Simulation summary

HSE06 predicts that GaAl2B2N5 (Cm) has a calculated largest E$_g$ near the Fermi energy of 4.276 eV and a calculated occupied-unoccupied gap of 4.276 eV. PBE+D3(BJ) gives Si2GeN4 (Imma) a calculated largest E$_g$ near the Fermi energy of 1.858 eV and a calculated occupied-unoccupied gap of 1.858 eV. PBE+D3(BJ) gives trigonal Ga$_5$AlPAs$_5$ (P3m1, no. 156) a calculated largest E$_g$ near the Fermi energy of 0.591 eV and a calculated occupied-unoccupied gap of 0.591 eV. B3LYP predicts that a neutral lanthanum vacancy defect in rhombohedral CsLaS$_2$ (R-3m, no. 166) ((0001) biaxial strain ε = +2% (indexed on the ordered crystal's axes), 28 atoms per cell) has a calculated largest E$_g$ near the Fermi energy of 2.998 eV, a calculated occupied-unoccupied gap of 0.911 eV, a total spin moment per cell of 3 μ_B and a largest local spin magnetic moment μ$_{spin}$ of 0.269 μ_B. LDA predicts that substitutional bismuth on the germanium site (next to 3 Ge and 1 Si) in triclinic Ge$_7$Si$_5$ (P1, no. 1) (1 out of 21) has a calculated largest E$_g$ near the Fermi energy of 0.447 eV and a calculated occupied-unoccupied gap of 0.000 eV. r2SCAN gives a neutral aluminum vacancy defect (site 1 of 3) in monoclinic ordered Ga$_{0.4}$Al$_{0.6}$Sb (Cm, no. 8) (supercell size: 30 atoms) a calculated largest E$_g$ near the Fermi energy of 0.462 eV and a calculated occupied-unoccupied gap of 0.000 eV. RPBE predicts that β-trisilicon tetranitride has a calculated largest E$_g$ near the Fermi energy of 4.224 eV and a calculated occupied-unoccupied gap of 4.224 eV. In the lab, Si3N4 (amorphous) shows a band gap of 5.0 eV (stoichiometric). r2SCAN gives rhombohedral HfSiC$_2$ (R3m, no. 160) a calculated largest E$_g$ near the Fermi energy of 1.579 eV and a calculated occupied-unoccupied gap of 1.579 eV. HSE06@PBE predicts that a neutral arsenic-on-gallium antisite defect in CuAu-ordered Ga$_{0.5}$Al$_{0.5}$As (supercell size: 64 atoms) has a calculated largest E$_g$ near the Fermi energy of 0.820 eV and a calculated occupied-unoccupied gap of 0.820 eV. SCAN gives trigonal ordered WS$_{0.5}$Se$_{1.5}$ (P3m1, no. 156) a calculated largest E$_g$ near the Fermi energy of 0.962 eV and a calculated occupied-unoccupied gap of 0.962 eV. GFN1-xTB (tight binding) gives substitutional bismuth on the tin site in monoclinic SnSi$_5$C$_6$ (Cm, no. 8) (1 out of 4) a calculated largest E$_g$ near the Fermi energy of 1.954 eV and a calculated occupied-unoccupied gap of 0.000 eV. r2SCAN0 predicts that substitutional selenium on the chlorine site in cubic cesium hexachloroplatinate(IV) (Fm-3m, no. 225) (1 out of 24) (remark: doubtful) has a calculated largest E$_g$ near the Fermi energy of 2.660 eV. In experiments on undoped Cs2PtCl6 (Fm-3m), the optical gap is 2.16 eV (powder). mBJ predicts that tetragonal gallium monoarsenide (I-4m2, no. 119) (ε$_{biaxial}$ = -3%, strain plane (001)) has a calculated largest E$_g$ near the Fermi energy of 1.559 eV and a calculated occupied-unoccupied gap of 1.559 eV. As measured, unstrained GaAs (F-43m) has a band gap of 1.43 eV (bulk). LDA gives substitutional gallium in cubic carbon (Ia-3, no. 206) (1 out of 32) a calculated largest E$_g$ near the Fermi energy of 1.575 eV and a calculated occupied-unoccupied gap of 0.000 eV. In experiments on undoped C (diamond), the band gap is 5.5 eV (indirect, CVD diamond, EELS). PBEsol gives a neutral iodine vacancy defect in orthorhombic Cs$_3$BrI$_2$ (Cmmm, no. 65) (supercell size: 24 atoms) (remark: doubtful) a calculated largest E$_g$ near the Fermi energy of 3.101 eV. PBE0@PBE predicts that substitutional phosphorus on the nitrogen site (site 5 of 6) in trigonal InGa$_4$AlN$_6$ (P3m1, no. 156) (1 out of 24) has a calculated largest E$_g$ near the Fermi energy of 2.438 eV and a calculated occupied-unoccupied gap of 2.438 eV.